Computed values

Formula, Space group, Case, Functional, Remark, Result, lab value
Mn₂Ni₁₂AlCd, I4/mmm, -, r2SCAN, -, atomic volume 11.5 Å^3/atom, -
Ba2Pt3AuGa4, P-4m2, "neutral Pt vacancy (5-fold site), 30-atom cell, from the pure elements", HSE06, doubtful: it includes the strain energy of another functional's geometry, defect formation energy 2.04 eV, -
Ti3CAsN, P-3m1, "neutral C vacancy, 48-atom cell", HSE06, -, D(E) averaged from about 0.4 eV below to about 0.4 eV above EF 0.313 states/eV per atom, -
(1 0 0)-oriented SrMg₄ surface, I4/m, 10.8 Å thin film, HISS, doubtful: it includes the strain energy of another functional's geometry, surface energy per unit area 0.50 J/m^2, -
Mg4In3, P63/m, "(0001) surface, 5.3 Å film", r2SCAN, -, electron work function 3.96 eV, -
(0001)-oriented CoNi₃Cu₂ surface, P3̄m1, 18.2 Å thin film, HSE06, -, calculated bandgap 0.00 eV, -
(112̄0)-oriented InGa₄N₂As₃ surface, R3m, 7.4 Å thin film, HSE06, -, "calculated direct gap Eg,dir 1.671 eV", -
V₂S, P4/nmm, "neutral S-on-vanadium antisite (14-fold site), 24-atom supercell", r2SCAN+D3(BJ), -, D(E) averaged from about 0.4 eV below to about 0.4 eV above EF 0.689 states/eV per atom, -
Pt₆PdNi₈, C2/m, "neutral Pt monovacancy (site 2 of 2), 30-atom supercell", HSE06, "doubtful: the cells may be in different spin or electronic states, so their differences needn't come from the stated change", D(E) averaged from about 0.4 eV below to about 0.4 eV above EF 0.341 states/eV per atom; degree of spin polarisation around EF -30.40 %; net μ_spin per cell 21.82 Bohr magnetons; highest spin moment of any atom 1.340 Bohr magnetons, -
Ca₂BiO₄, I4₁/amd, "Mo atom occupying a Bi lattice site, 1 out of 4", HSE06, -, D(E) averaged from about 0.4 eV below to about 0.4 eV above EF 0.085 states/eV per atom; degree of spin polarisation around EF -96.09 %; net μ_spin per cell 1 Bohr magnetons; highest spin moment of any atom 0.120 Bohr magnetons, -
corundum-type In2O3, R-3c, "Y substituting for In, 1 in 12", HSE06, -, calculated maximum gap around the Fermi energy 3.009 eV; calculated E_LUMO − E_HOMO 3.009 eV, "undoped In2O3 (corundum (α), R-3c): optical gap = 3.7 eV"
SrY₃Zn₄, P4/mmm, -, r2SCAN, -, a-axis length 5.160 Å; unit-cell parameter c 7.202 Å, -
Mg₄Pt₂GaGe, -, "(112̄0)-oriented film, thickness: approx. 11 Å, indexing: ordered cell, substitution: Hg for outermost Mg", vdW-DF3-opt1, -, electron work function 4.73 eV, -
Mg₃Zn₅S₇Se, P3m1, "Cd atom occupying a Zn lattice site (site 5 of 5), 1 out of 15", HSE06, doubtful: it includes the strain energy of another functional's geometry, substitution energy 0.38 eV, -
HfTiO4, Pnc2, "neutral Hf-on-Ti antisite, 24-atom cell, from the pure elements", LDA, doubtful: it includes the strain energy of another functional's geometry, defect formation energy -1.42 eV, -
Hf4Se5Te3, Pm, "sheet, 1 layer", r2SCAN+D3(BJ), -, E_vac − E_CBM 4.91 eV, -
(0001)-oriented Mg₃Zr₄ surface, P6₃/m, 7.5 Å thin film, r2SCAN, -, surface energy per unit area 1.34 J/m^2, -
SnPbGe₆Se₆Te₂, Pm, -, MACE-MPA-0 (machine-learned potential), -, ΔEf -0.25 eV atom⁻¹, -
HfB₁₂, Fm3̄m, "Ga atom occupying a B lattice site, doped with 8.33% gallium", r2SCAN-L, -, D(E) averaged from about 0.4 eV below to about 0.4 eV above EF 0.121 states/eV per atom, -
Ru₅Si₃, Pbam, "Fe atom occupying a Ru lattice site (next to 7 Ru and 6 Si), 1 out of 20", PBEsol, -, D(E) averaged from about 0.4 eV below to about 0.4 eV above EF 0.787 states/eV per atom; degree of spin polarisation around EF -6.89 %; net μ_spin per cell 1.467 Bohr magnetons; highest spin moment of any atom 1.260 Bohr magnetons, -
BaInCrF6, P3m1, -, HSE06+SOC, -, calculated maximum gap around the Fermi energy 4.008 eV; calculated E_LUMO − E_HOMO 4.008 eV; highest spin moment of any atom 2.857 Bohr magnetons; largest single-atom μ_orb (magnitude) 0.043 Bohr magnetons, -
Pb₃Sn₃SeTe₅, P2/m, "Al atom occupying a Pb lattice site (next to 6 Te), 1 out of 6", PBEsol, -, substitution energy 0.53 eV, -
CaGe2O5, Pbam, -, SevenNet-0 (machine-learned potential), -, atomic volume 11.3 Å^3/atom, CaGe2O5 (P1): volume = 11.28 Å³/atom (diffraction)
(101̄0)-oriented V₂FePt₆ surface, P6̄2m, 6.4 Å thin film, PBEsol, "not the ground state; doubtful: the cells may be in different spin or electronic states, so their differences needn't come from the stated change", D(E) averaged from about 0.2 eV below to about 0.2 eV above EF 0.977 states/eV per atom; degree of spin polarisation around EF -10.36 %; highest spin moment of any atom 3.163 Bohr magnetons, -